First-principles data

GGA-PBEsol run on (10-10)-oriented PtZnSn2 surface (space group P-3m1, No. 164), film 15.2 angstroms in thickness finished: theoretical band gap = 0.00 eV
r²SCAN run on (11-20)-oriented SnSiC2 surface (space group R3m, No. 160), film 10.0 angstroms in thickness finished: conduction band minimum below the vacuum level = 4.55 eV
GGA-PBE run on Ti2CO (space group R-3m, No. 166) (remark: doubtful: it includes the strain energy of another functional's geometry) finished: E_f = -1.86 eV/atom
GGA-PBE run on ZrSiC2 (space group P3m1), Nb substituting for Zr (site 1 of 3), 8.33% Nb (remark: doubtful) finished: net μ_spin per cell = 0.495 μB, maximum spin magnetic moment on a single atom = 0.038 μB
LDA run on SnOS (space group P213), (001) surface, 5.7 Å film finished: conduction band minimum below the vacuum level = 5.58 eV
LDA run on Na2LiN3O6 (space group Imm2, No. 44) (remark: doubtful: it includes the strain energy of another functional's geometry) finished: E_f = -1.13 eV/atom
WC run on NaYS2 (space group R-3m, No. 166), substitutional cadmium impurity at the sodium site (Cd_Na), 25% Cd substitution (remark: doubtful) finished: net μ_spin per cell = 0.376 μB, maximum spin magnetic moment on a single atom = 0.107 μB
GGA-PBEsol run on (100)-oriented SnGe surface (space group Pmna, No. 53), d_slab = 8.6 Å, hydrogen termination finished: ionisation energy = 4.49 eV
PET-OMAD-S (machine-learned potential) run on InAlN2 (space group P3m1, No. 156) finished: mean atomic volume = 12.9 Å3/atom
GGA-PBEsol run on monoclinic InGaO3 (space group C2/m, No. 12) finished: mean atomic volume = 12.4 Å3/atom [observed: InGaO3 (P63/mmc): volume = 11.42 Å³/atom (diffraction)]
GGA-PBE run on CoPtNi (space group Imm2) (remark: doubtful: it includes the strain energy of another functional's geometry) finished: E_f = -0.06 eV/atom
vdW-DF run on TaVP2 (space group Imm2, No. 44) finished: theoretical band gap = 0.00 eV
GGA-PBEsol run on Hf3Ti5N4 (space group Amm2) finished: theoretical band gap = 0.00 eV
MACE-MPA-0+D3(BJ) (machine-learned potential) run on (0001)-oriented ilmenite-type LiNbO3 surface, film 9.5 angstroms in thickness finished: specific surface energy = 0.69 J/m²
r²SCAN run on (10-10)-oriented NiZnSn2 surface (space group P-3m1, No. 164), film 14.4 angstroms in thickness finished: density of states within about 0.2 eV of the Fermi energy = 0.404 states/eV per atom
GGA-PBE run on InGa2Al3N6 (space group P3m1, No. 156) finished: theoretical largest gap near E_F = 1.269 eV, theoretical gap between the highest occupied and lowest unoccupied levels = 1.269 eV
GGA-PBE run on Zr2SnGeSi2N8 (space group Pm, No. 6) (remark: doubtful) finished: direction-averaged hole mass m_h (harmonic mean) = 1.665 m_0
revPBE+D3 run on (110)-oriented chalcopyrite CuInSe2 surface (space group I-42d, No. 122), film 10.2 angstroms in thickness finished: ionisation energy = 4.87 eV [observed: CuInSe2 (I-42d): ionisation energy = 5.65 eV (single crystal, (011) face, photoelectron spectroscopy)]
r²SCAN run on CaBAs (space group C2/m, No. 12) finished: density of states within about 0.2 eV of the Fermi energy = 0.706 states/eV per atom
r²SCAN run on TiO2, thin film exposing the (001) face, roughly 9 Å in thickness, outermost O sites occupied by S finished: conduction band minimum below the vacuum level = 5.16 eV
r²SCAN run on (111)-oriented bcc Cr surface, film 4.1 angstroms in thickness finished: average nearest-neighbor distance = 2.156 angstrom, extent of the slab's atomic coordinates along the surface normal = 2.760 angstrom, minimum nearest-neighbour distance = 2.093 angstrom
LDA run on Mo2SSe2Te (space group P3m1, No. 156) finished: theoretical largest gap near E_F = 0.392 eV, theoretical gap between the highest occupied and lowest unoccupied levels = 0.392 eV
GGA-PBE run on TaNb2CN2 (space group P3m1, No. 156), substitutional bismuth impurity at the niobium site (Bi_Nb) (next to 6 N), 12.5% Bi substitution finished: unit-cell parameter a = 3.029 angstrom, c = 8.719 angstrom, doped-site bond distance d_avg, averaged over the 6 nearest neighbours = 2.457 angstrom, relative change in volume per atom = 3.760 %
GGA-PBE run on (10-10)-oriented Li6AgZn surface (space group R-3m, No. 166), film 5.2 angstroms in thickness (remark: doubtful: it includes the strain energy of another functional's geometry) finished: specific surface energy = 0.69 J/m²
r²SCAN run on (11-20)-oriented Al2Cu surface (space group P-3m1, No. 164), film 5.7 angstroms in thickness finished: specific surface energy = 1.16 J/m²
PBE+D3(BJ) run on Mg2ZnCd3SSe5 (space group P3m1) finished: direction-averaged hole mass m_h (harmonic mean) = 0.317 m_0
HSE06@PBE run on Na3PSe4 (space group P-421c, No. 114) finished: theoretical band gap = 1.92 eV
GGA-PBEsol run on diamond-cubic Ge (space group Fd-3m), Sn substituting for Ge, 1 in 32 finished: ΔE_sub = 0.20 eV
MACE-MPA-0 (machine-learned potential) run on Ga4Al4P3As5 (space group Pm), Ge substituting for P (next to 2 Al and 2 Ga), 1 in 6 finished: ΔE_sub = 1.50 eV
GGA-PBEsol run on In3AlGa2Sb6 (space group C2, No. 5) finished: ΔH_mix relative to InGaSb2 (P-4m2) and InAlSb2 (P-4m2) = 1.004 meV/atom
GGA-PBE run on WMoSi4 (space group C2/m), (100) surface, 7.9 Å film finished: average nearest-neighbor distance = 2.551 angstrom, extent of the slab's atomic coordinates along the surface normal = 6.355 angstrom, minimum nearest-neighbour distance = 2.541 angstrom
GGA-PBEsol run on B20 PtAl (space group P213), (001) surface, 7.3 Å film finished: density of states within about 0.2 eV of the Fermi energy = 0.321 states/eV per atom